Computed values

Q: What does r²SCAN give for half-Heusler LuAuSn(110) surface (9.4 Å thick film)?
A: The electron work function is 4.0 eV.

Q: What does GGA-PBE give for an Os dopant on a Ru site in LiRuN [P6$_3$mc, #186] (+1.6% biaxial strain in the (0001) plane (indexed on the ordered cell), 1 in 8) (remark: doubtful: it includes the strain energy of another functional's geometry)?
A: The substitution energy E$_{sub}$ is 0.6 eV.

Task: estimate the PET-OMAD-S (machine-learned potential) result for NaCl-type lanthanum monoselenide(110) surface (8.5 Å thick film).
Answer: specific surface energy 0.7 J m-2

Q: What does GFN1-xTB (tight binding) give for an isolated sheet of niobium disulfide?
A: The average DOS within approximately ±0.4 eV of the Fermi level is 0.910 states/eV per atom.

Q: What does RPBE give for an isolated sheet of W$_3$S$_4$Se$_2$ [Cm, #8] (2 monolayers) (remark: doubtful)?
A: The E$_{vac}$ − E$_{VBM}$ is 5.6 eV.

Task: estimate the r²SCAN result for ordered Al$_{0.75}$Ga$_{0.25}$P [Pm, #6].
Answer: average bond length from Al to its 4 closest atoms 2.370 Å

Q: What does GGA-PBEsol give for ordered Ga$_{0.8}$Al$_{0.2}$P(100) surface [Imm2, #44] (7.8 Å thick film) (remark: doubtful: it includes the strain energy of another functional's geometry)?
A: The specific surface energy is 0.9 J m-2.

Task: estimate the DFT-LDA result for ordered Zr$_{0.5}$Ti$_{0.5}$N(11$\bar{2}$0) surface [R$\bar{3}$m, #166] (9.3 Å thick film) (remark: doubtful).
Answer: average DOS within approximately ±0.2 eV of the Fermi level 0.348 states/eV per atom

Q: What does MACE-MPA-0 (machine-learned potential) give for a neutral Sr vacancy defect in NaSrAs [P$\bar{6}$2m, #189] (27-atom cell, chemical potentials of the pure elements)?
A: The E$_{form}$ is 2.8 eV.

Task: estimate the PBE0 result for a B dopant on a Ge site (site 2 of 2) in germania [Cmmm, #65] (12.5% B-doped, under +0.75% (110) epitaxial strain) (remark: doubtful: the moment doesn't fit the electron count, so bands are partly filled on this k-mesh).
Answer: theoretical max. energy gap near E$_F$ 2.181 eV, theoretical electronic gap between occupied and empty levels 0.000 eV, net spin magnetic moment per cell 0.750 Bohr magnetons and maximum spin magnetic moment on a single atom 0.265 Bohr magnetons
Experiment gives undoped GeO2 (rutile, P42/mnm) a band gap of 4.68 eV.

Task: estimate the GGA-PBE result for Cd4Te3Se [P63mc] (remark: doubtful: it includes the strain energy of another functional's geometry).
Answer: ΔE$_f$ -0.5 eV atom⁻¹

Q: What does r²SCAN give for Si$_3$Ge$_2$Sn [Cm, #8]?
A: The average bond length from Ge to its 4 closest atoms is 2.453 Å.

Task: estimate the r²SCAN result for the (100) surface of GaAl4P5 [I-4] (17.4 Å film).
Answer: CBM depth below vacuum 4.6 eV

Q: What does RPBE give for ScInGa$_2$N$_4$ [P1, #1] (remark: doubtful: it includes the strain energy of another functional's geometry)?
A: The ΔE$_f$ is -0.4 eV atom⁻¹.

Q: What does GGA-PBE give for a neutral Ti vacancy defect in titanium dioxide [P3$_1$21, #152] (oxygen-rich, 27 atoms/cell)?
A: The E$_{form}$ is 5.0 eV.

Task: estimate the PBE0@PBE result for the (10-11) surface of ilmenite NaSbO3 [R-3] (18.0 Å film).
Answer: theoretical band gap E$_g$ 4.2 eV
As measured, bulk NaSbO3 (ilmenite, R-3) has a band gap of 3.6 eV.

Q: What does GGA-PBE give for double perovskite Ba$_2$NaOsO$_6$?
A: The cell length a is 8.356 Å.
Measurements on it find a = 8.261 Å (90 K, time-of-flight neutron powder diffraction).

Q: What does GGA-PBE give for Li$_5$Bi [R32, #155] (remark: without LO-TO splitting)?
A: The top zone-centre optical mode is 334 cm⁻¹.

Q: What does GGA-PBE give for Rb$_2$FCl [P4/mbm, #127]?
A: The CBM effective mass is 0.45 mₑ.

Q: What does GGA-PBEsol give for cesium tellurium iodide(111) surface [Fm$\bar{3}$m, #225] (13.4 Å thick film)?
A: The specific surface energy is 0.1 J m-2.

Q: What does PBE+D3(BJ) give for S substituting for Br in Cd2Cl3Br [P3m1] (1 in 4)?
A: The substitution energy E$_{sub}$ is 2.4 eV.

Task: estimate the DFT-LDA result for a film with its surfaces parallel to the (100) planes of hafnia (roughly 12 angstroms thick).
Answer: CBM depth below vacuum 4.0 eV

Task: estimate the r2SCAN+D3(BJ) result for a neutral S-on-Se antisite defect in NbMoS$_2$Se$_2$ [P$\bar{6}$m2, #187] (24-atom cell, chemical potentials of the pure elements).
Answer: E$_{form}$ -0.5 eV

Q: What does r²SCAN give for an Al dopant on a Si site (5-fold site) in SrAuSi$_3$ [I4mm, #107] (1 in every 15 substituted)?
A: The substitution energy E$_{sub}$ is -0.1 eV.